Calculated properties

r²SCAN and HSE06 gives Y$_2$MnO$_2$Se$_2$ (space group P-4m2, no. 115) a total (electronic + ionic) dielectric constant of 16.8.
DFT-r2SCAN gives α-Ca$_2$P$_2$O$_7$ a total (electronic + ionic) dielectric constant of 8.3. In experiments on it, the static permittivity is 7.8 (α, ceramic, microwave frequency).
r²SCAN and r²SCAN+rVV10 gives the cesium gold chloride CsAuCl$_4$ (space group C2/c, no. 15) a total (electronic + ionic) dielectric constant of 5.1.
r²SCAN+U and HSE06 predicts that NiMnTi2O6 (space group R3) has a total (electronic + ionic) dielectric constant of 19.4.
r²SCAN+U and HSE06 gives the strontium cobalt tantalum oxide Sr$_3$Co$_2$TaO$_9$ (space group C2, no. 5) a total (electronic + ionic) dielectric constant of 50.3.
r²SCAN and r²SCAN+rVV10 predicts that InGeSe$_3$ (space group P-31m, no. 162) has a total (electronic + ionic) dielectric constant of 13.8.
DFT-r2SCAN gives Ga$_5$As$_3$S$_3$ (space group Pmm2, no. 25) a total (electronic + ionic) dielectric constant of 11.1.
r²SCAN+U and HSE06 predicts that YCrGeO5 (space group Pbam) has a total (electronic + ionic) dielectric constant of 12.0.
r²SCAN and PBEsol+U predicts that Sr$_2$CuFeO$_3$S (space group P4/nmm, no. 129) has a total (electronic + ionic) dielectric constant of 18.0.
DFT-r2SCAN predicts that Na$_2$BaSi$_2$O$_6$ (space group P2$_1$, no. 4) has a total (electronic + ionic) dielectric constant of 8.2.
r²SCAN+U and HSE06 gives the barium chromium oxide BaCr$_2$O$_4$ (space group Pmmn, no. 59) a total (electronic + ionic) dielectric constant of 11.2.
DFT-r2SCAN gives tetragonal scheelite BiVO4 (space group I41/a) a total (electronic + ionic) dielectric constant of 74.6. Experiment gives BiVO4 (C2/c) a static permittivity of 68 (ceramic, microwave frequency).
DFT-r2SCAN predicts that wolframite-type ScNbO4 (space group P2/c) has a total (electronic + ionic) dielectric constant of 25.1.
DFT-r2SCAN gives InGaF6 (space group R-3) a total (electronic + ionic) dielectric constant of 6.0.
DFT-r2SCAN gives Mg$_6$GeO$_8$ (space group Fm-3m, no. 225) a total (electronic + ionic) dielectric constant of 8.7.
r²SCAN+U and HSE06 predicts that VOF (space group P2$_1$, no. 4) has a total (electronic + ionic) dielectric constant of 12.0.
DFT-r2SCAN predicts that CuCNH$_2$S$_2$ (space group P2$_1$2$_1$2$_1$, no. 19) has a total (electronic + ionic) dielectric constant of 6.7.
r²SCAN and HSE06 gives BaCoOS (space group Cmcm, no. 63) a total (electronic + ionic) dielectric constant of 13.9.
DFT-r2SCAN gives alpha-BaZrF$_6$ a total (electronic + ionic) dielectric constant of 11.1.
DFT-r2SCAN predicts that PbZr$_3$O$_4$F$_6$ (space group Fm-3m, no. 225) has a total (electronic + ionic) dielectric constant of 23.0.
DFT-r2SCAN gives X1-Lu$_2$SiO$_5$ a total (electronic + ionic) dielectric constant of 11.4.
DFT-r2SCAN gives LiBeSb (space group P63mc) a total (electronic + ionic) dielectric constant of 16.9.
DFT-r2SCAN gives KGaP4O12 (space group C2/m) a total (electronic + ionic) dielectric constant of 5.3.
DFT-r2SCAN predicts that ScAs$_3$O$_9$ (space group Cc, no. 9) has a total (electronic + ionic) dielectric constant of 7.6.
r²SCAN and PBEsol+U gives the magnesium manganese hafnium sulfide MgMnHfS$_4$ (space group Imma, no. 74) a total (electronic + ionic) dielectric constant of 19.4.
DFT-r2SCAN predicts that the gold iridium sulfide AuIrS$_2$ (space group R-3m, no. 166) has a total (electronic + ionic) dielectric constant of 11.1.
DFT-r2SCAN predicts that CaBiO$_2$Cl (space group P2$_1$/m, no. 11) has a total (electronic + ionic) dielectric constant of 12.8.
r²SCAN+U and HSE06 gives InVSbO$_6$ (space group C2/c, no. 15) a total (electronic + ionic) dielectric constant of 18.0.
r²SCAN and HSE06 gives BaCu(PO$_4$)F (space group P2$_1$2$_1$2$_1$, no. 19) a total (electronic + ionic) dielectric constant of 10.4.
DFT-r2SCAN gives X2-Y$_2$SiO$_5$ (space group C2/c, no. 15) a total (electronic + ionic) dielectric constant of 11.0. When it is measured, the static permittivity is 10.96 (middle principal value, infrared generalized ellipsometry).
DFT-r2SCAN predicts that Al2GeSe (space group I-42d) has a total (electronic + ionic) dielectric constant of 12.2.
DFT-r2SCAN gives T2-MgAl$_2$C$_2$ a total (electronic + ionic) dielectric constant of 20.1.